We ran DFT-HSE06 on KRb3Mg4Bi4 [I4mm] and found that its cell volume per atom is 35.6 Å^3/atom.
When Pb4MgS5 [#166] (pressure: 1 GPa) is calculated with DFT-PBEsol (remark: doubtful: the gap is so narrow that the bands may be crossed or inverted), the computed direct band gap is 0.367 eV.
When Hf3ZrC4 [P4/mmm] is calculated with DFT-PBEsol, the phonon contribution to the basal-plane electrical resistivity at 300 K is 15.42 micro-ohm cm, the ρc (phonon-limited, 300 K) is 14.93 micro-ohm cm, the dimensionless electron–phonon coupling λel-ph is 0.178 and the mean free path le of conduction electrons at 300 K is 22.22 nm.
We ran MACE-MPA-0 (machine-learned potential) on Mg6SSe2Te3 [#6] and found that its bulk modulus B is 43 GPa.
We ran PET-MAD-S 1.6 (machine-learned potential) on BeHg2Te3 [#156] and found that its wavenumber of the lowest-lying optical phonon at the Brillouin zone centre (negative if imaginary) is 20.37 cm-1, its average lattice thermal conductivity at 300 K is 0.997 W/m·K, its lattice contribution to the thermal conductivity normal to the c axis at 300 K is 1.108 W/m·K, its c-axis phonon thermal conductivity κph at T = 300 K is 0.775 W/m·K and its isotopically pure lattice thermal conductivity κ_pure at 300 K, averaged over x, y and z is 1.002 W/m·K.
We ran PET-OMAD-S+D3(BJ) (machine-learned potential) on HfZrPtS6 [#156] (biaxially strained by +2.25% in the (0001) plane) and found that its E_strain is 9.970 meV/atom and its half-trace of the in-plane stress tensor (compression negative) is 3.676 GPa.
We ran PBEsol+SOC on AuIn2 [Fm-3m] (+1.6% uniaxial strain along [111]) (remark: doubtful) and found that its E_strain is 0.763 meV/atom.
When B2NP [R3m] is calculated with DFT-HSE06, the computed direct band gap is 2.280 eV, the Voigt–Reuss–Hill shear modulus is 197.0 GPa, the Young's modulus E in the Hill approximation is 461.5 GPa, the elastic tensor component C11 is 464.4 GPa, the elastic tensor component C12 is 116.7 GPa and the elastic tensor component C13 is 77.96 GPa.
When CaS [#194] (+0.5% uniaxial deformation along [11-20]) is calculated with MACE-MPA-0 (machine-learned potential), the E_strain is 0.143 meV/atom and the uniaxial stress σ (positive in tension) is 0.388 GPa.
We ran DFT (LDA) on Y2Pt3Si [#166] (lattice parameters set to Y2Rh3Si values) and found that its N(E) within ~0.2 eV of EF is 0.436 states/eV per atom.
When Hg2Zn3S3Se2 [#160] is calculated with DFT-HSE06, the computed E_gap is 0.90 eV.
We ran PET-MAD-S 1.6 (machine-learned potential) on BaPbGa2Al2Se8 [#89] and found that its cell volume per atom is 28.0 Å^3/atom.
We ran DFT-HSE06 on Fr2AsIBr4 [#107] and found that its elastic-constant Debye temperature TD is 93.17 K.
When MgMoAu2 [P4/mmm] is calculated with DFT-PBEsol (remark: without LO-TO splitting), the highest-frequency Γ mode without LO–TO splitting is 253 cm-1.
When RbIF [#139] is calculated with DFT-HSE06, the Γ-point frequency of the computational cell's topmost phonon branch is 254.4 cm-1.
We ran DFT-HSE06 on K2YBiSeS3 [#6] and found that its enthalpy of mixing ΔH_mix from the P2/m end members K2YBiS4 and K2YBiSe4 is 7.934 meV/atom.
When Fe2BiSbO8 [#71] (+1.6% uniaxial deformation along [100]) is calculated with DFT-HSE06 (remark: doubtful: two programs disagree under PBEsol), the minimum distance from Fe to its nearest neighbors is 2.020 Å.
Measurements on ZnO (P63mc) find a volume of 11.90 Å³/atom (293 K, diffraction). When ZnO [F-43m] is calculated with DFT-PBEsol, the cell volume per atom is 11.8 Å^3/atom.
We ran DFT-r2SCAN on Ta2HfAsP2 [Amm2] and found that its formation enthalpy is -0.94 eV atom⁻¹.
We ran DFT-PBEsol on Zr6GaSi [#187] and found that its cell volume per atom is 19.6 Å^3/atom.
We ran DFT-r2SCAN on TaMo2Ga [#123] and found that its N(E) within ~0.2 eV of EF is 0.664 states/eV per atom, its average Fermi velocity is 3.740 10⁵ m/s, its free-carrier plasma energy averaged over all directions is 4.420 eV, its in-plane Drude plasma frequency is 3.442 eV, its unscreened plasma frequency along c is 5.909 eV and its directionally averaged resistivity–mean free path product is 11.89 10⁻¹⁶ Ω m².
Measurements on Mg2Si (Fm-3m) find a = 6.35 Å (cF12) and a density of 1.95 g/cm³ (fluorite, calculated from lattice constant). We ran DFT-HSE06 on β-Mg2Si and found that its length of lattice vector a is 6.329 Å, its density is 2.009 g cm⁻³, its average nearest-neighbour interatomic distance is 2.741 Å, its minimum distance from Mg to its nearest neighbors is 2.741 Å and its longest Mg–X distance (X = first-shell neighbor) is 2.741 Å.
We ran DFT-r2SCAN on TiAl3-type Pd3In [I4/mmm] (+1% biaxial strain in the (110) plane) and found that its N(E) within ~0.2 eV of EF is 0.377 states/eV per atom, its average Fermi velocity is 7.027 10⁵ m/s, its E_strain is 2.066 meV/atom and its half-trace of the in-plane stress tensor (compression negative) is 2.024 GPa.
We ran DFT-r2SCAN on LaRu2SiAs [#107] (pressure: 6 GPa) and found that its length of lattice vector a is 4.181 Å, its c lattice constant is 9.970 Å, its density is 8.460 g cm⁻³, its average nearest-neighbour interatomic distance is 2.542 Å, its minimum distance from La to its nearest neighbors is 3.220 Å and its longest La–X distance (X = first-shell neighbor) is 4.181 Å.